First-principles data

| Formula | Symmetry | Case | Theory | Remark | Result | measured |
|---|---|---|---|---|---|---|
| Cu2Se2SiSrTe2 | C2, no. 5 | - | GGA-PBEsol | doubtful | mean electronic relative permittivity 10.20; long-wavelength refractive index (mean over directions) 3.193 | - |
| Nb2Se | P4/nmm, no. 129 | - | r2SCAN+D3(BJ) | - | lattice constant a 3.379 Å; lattice constant c 9.882 Å; density 7.796 g/cm³; mean distance to the nearest neighbour 2.712 Å; mean distance from Nb to its 13 nearest neighbours 3.002 Å | - |
| CaO4Ru | I4_1/a, no. 88 | (001) plane strained biaxially by -0.5% | optB88-vdW | doubtful: the gap is so narrow that the bands may be crossed or inverted | calculated smallest direct gap 0.252 eV | - |
| α-vanadium pentoxide | - | +1.5% strain applied along the [010] axis | PBE0 | - | calculated band gap 4.14 eV | unstrained V2O5 (Pmmn): band gap 2.23 eV |
| GeSSe5Sn2 | P3m1, no. 156 | - | r²SCAN | doubtful: the gap is so narrow that the bands may be inverted | hole mass (harmonic mean over directions) 0.572 m_e | - |
| Ni4N | Pm-3m | +1.2% biaxial strain in the (001) plane | r²SCAN | - | volume 10.2 Å³ per atom | - |
| MgAg2SiSe4 | I-42m | +3% uniaxial strain along [001] | HSE | - | lattice constant a 5.715 Å; lattice constant c 12.51 Å; density 4.745 g/cm³; mean distance to the nearest neighbour 2.428 Å; shortest distance from Se to its first shell of neighbours 2.291 Å; longest distance from Se to its first shell of neighbours 2.677 Å | - |
| CuNb2 | Fmmm, no. 69 | - | r²SCAN | - | volume 15.9 Å³ per atom | - |
| Pb6STe5 | C2/m, no. 12 | - | MACE-MPA-0 (machine-learned potential) | - | shear modulus (Hill average) 20.85 GPa; Young's modulus (Hill average) 53.07 GPa; Poisson's ratio (Hill average) 0.273; longitudinal speed of sound in a polycrystal 2.927 km/s; transverse speed of sound in a polycrystal 1.636 km/s; elastic Debye temperature 167.4 K | - |
| MoO10V2W | P-4, no. 81 | - | LDA | not the ground state | net magnetic moment 0.12 μB per atom | - |
| CuNbO3 | C2/m, no. 12 | (001) plane strained biaxially by -1% | GW (G0W0 from r2SCAN) | - | calculated band gap 2.45 eV | unstrained CuNbO3 (C2/m): optical gap 2.0 eV (at an unstated temperature) |
| Zr2WGe2Si4 | C222 | - | GGA-PBEsol | - | density of states within about 0.2 eV of the Fermi level 0.248 states/eV per atom; shear modulus (Hill average) 120.3 GPa; Young's modulus (Hill average) 288.4 GPa; Poisson's ratio (Hill average) 0.198; longitudinal speed of sound in a polycrystal 6.585 km/s; transverse speed of sound in a polycrystal 4.039 km/s | - |
| lutetium oxyfluoride | Pnma, no. 62 | - | PET-OMAD-S (machine-learned potential) | doubtful: it relaxed to a cell whose proportions differ from the given one's by over 8% | volume 12.9 Å³ per atom | - |
| La2P2PtRh | P-6m2, no. 187 | - | GGA-PBEsol | - | elastic constant C33 161.2 GPa; elastic constant C44 42.88 GPa; Drude plasma energy (mean over directions) 3.309 eV; Drude plasma energy (in the basal plane) 4.011 eV; Drude plasma energy (along c) 0.821 eV; resistivity times mean free path, ρλ (mean over directions) 25.82 10⁻¹⁶ Ω m² | - |
| AlNaS2 | P-3m1, no. 164 | - | PET-MAD-S 1.6 (machine-learned potential) | - | elastic constant C44 26.55 GPa; Poisson's ratio (Hill average) 0.244; longitudinal speed of sound in a polycrystal 6.567 km/s; transverse speed of sound in a polycrystal 3.823 km/s; elastic Debye temperature 481.4 K | - |
| Y2Ni2Te | P-6m2 | - | SevenNet-0 (machine-learned potential) | - | formation energy -0.82 eV per atom | - |
| B3Ca5FO9 | Cm, no. 8 | -1.5% strain applied along the [010] axis | HSE | - | calculated smallest direct gap 6.062 eV | - |
| AlCu2Ga2 | P-3m1, no. 164 | - | r²SCAN | - | volume 14.8 Å³ per atom | - |
| CaGaP | P4/nmm, no. 129 | - | HSE | - | formation energy -0.76 eV per atom | - |
| Al2SSe2 | Imm2, no. 44 | - | GGA-PBEsol | - | formation energy -0.88 eV per atom | - |
| STe5W3 | Cm, no. 8 | - | optB88-vdW | - | formation energy -0.19 eV per atom | - |
| CdLi4N2 | R-3m, no. 166 | - | GGA-PBEsol | - | volume 10.9 Å³ per atom | - |
| CaO | P63/mmc | - | AFQMC | - | cohesive energy 5.360 eV/atom | CaO (Fm-3m): cohesive energy 257 kcal/mol, or 5.57 eV per atom |
| Nb2Ta | Fd-3m, no. 227 | - | LDA | - | formation energy 0.14 eV per atom | - |